W2SSe3 (P-6m2) by PBE+D3(BJ) => computed energy band gap 0.5 eV
trigonal AgNi2Al (P3m1), -1.2% biaxial strain parallel to (10-10) by GGA-PBE => computed energy band gap 0.0 eV
ZrW2 (Fd-3m), -3.6% biaxial strain in the (001) plane by LDA => computed energy band gap 0.0 eV [measured: unstrained ZrW2 (Fd-3m): band gap 0 eV (a metal, no gap)]
α-quartz silica, under 3 GPa by GW (G₀W₀@PBE) => computed energy band gap 9.2 eV [measured: SiO2 (quartz, P3121) at ambient pressure: band gap 9.0 eV (approximate)]
Sc3SnB (Pm-3m), at 6 GPa by WC => computed energy band gap 0.0 eV
orthorhombic Sn4SSe2Te (Pmmm), +6.75% shear deformation between [001] and [010] by LDA (VWN) => computed energy band gap 0.0 eV
monoclinic Sn3GeSi2N8 (Pm), +3% biaxial strain parallel to (001) by HSE06@PBE => computed energy band gap 2.5 eV
rhombohedral Cs4MnNi3F12 (R-3m) by HSE03 => computed energy band gap 4.8 eV
tetragonal RbCuTiN2 (P-4m2) by GGA-PBE => computed energy band gap 0.9 eV
monoclinic CdHgZn2S4 (Cm), (100) plane strained biaxially by -3%, remaining dimensions unchanged by HSE06@PBE => computed energy band gap 2.0 eV
monoclinic Mg3ZnF8 (C2/m) by WC => computed energy band gap 5.8 eV
trigonal Al3AsSb2 (P3m1) by GW (G₀W₀@PBE) => computed energy band gap 1.1 eV
trigonal Mo2Se3Te (P3m1), -1% biaxial strain parallel to (0001) by LDA => computed energy band gap 0.6 eV [measured: Mo2Se3Te (alloy, P63/mmc): optical gap 1.42 eV (1 layer, photoluminescence peak)]
YSc2InN4 (R-3m), -3.6% uniaxial strain along [0001], other dimensions held by GGA-PBEsol => computed energy band gap 0.6 eV
CdHgMg2Se4 (Pmm2) by HSE06@PBE => computed energy band gap 1.8 eV
trigonal HfZr3Se8 (P-3m1) by HSE06+D3(BJ)-ATM (remark: doubtful: the step to a band edge, which was taken from another method's bands, may not hold here) => computed energy band gap 0.7 eV
hexagonal CrSi2 (chromium disilicide) (P6422), +1.2% axial strain in the [0001] direction by GW (G₀W₀@PBE) => computed energy band gap 0.5 eV [measured: unstrained CrSi2 (C40 hexagonal, P6222): band gap 0.35 eV (indirect)]
hexagonal Ni6BSi2 (P-62m) by PBE+SOC => computed energy band gap 0.0 eV
NbSeTe, freestanding sheet, constrained to the MoSeTe lattice by LDA => computed energy band gap 0.0 eV
tetragonal Cs2PbSnBr6 (P4/mmm) by HSE06@PBE => computed energy band gap 1.7 eV
Pb3HfZr2O9 (P3m1), +3% biaxial strain in the (0001) plane by LAK => computed energy band gap 3.5 eV
cubic Cs2PdAgF6 (Fm-3m) by LDA => computed energy band gap 0.0 eV
tetragonal TlScF4 (P4/mmm), +3% axial strain in the [001] direction by WC => computed energy band gap 4.4 eV
phenacite-type germanium nitride by HSE06@PBE => computed energy band gap 3.1 eV
Be2Cr (P63/mmc), -0.8% biaxial strain in the (10-10) plane by GGA-PBEsol (remark: doubtful) => computed energy band gap 0.0 eV
cubic RuNi2Ge (Fm-3m), constrained to the RuNi2Cd lattice by GGA-PBEsol => computed energy band gap 0.0 eV
orthorhombic Hf3NbO8 (Pmm2), -1.5% axial strain in the [001] direction by GGA-PBE => computed energy band gap 0.0 eV
tetragonal BaPbAl4Te8 (P422), +1.5% biaxial strain parallel to (001) by GGA-PBE => computed energy band gap 1.5 eV
HfZrSe3Te, freestanding sheet, biaxial strain ε_∥ = +1% by GGA-PBE => computed energy band gap 0.0 eV
YTaO4 (P21) by GGA-PBEsol => computed energy band gap 3.1 eV [measured: YTaO4 (phase not stated): optical gap 5.0 eV (luminescence excitation spectrum)]
Ga4Te2SeS, freestanding sheet, uniaxial strain ε_xx = +1%, x ∥ shortest lattice vector by HSE06@PBE => computed energy band gap 2.2 eV
monoclinic In4AlAs5 (Cm), ε = +3% along [010], all other strain components zero by WC => computed energy band gap 0.0 eV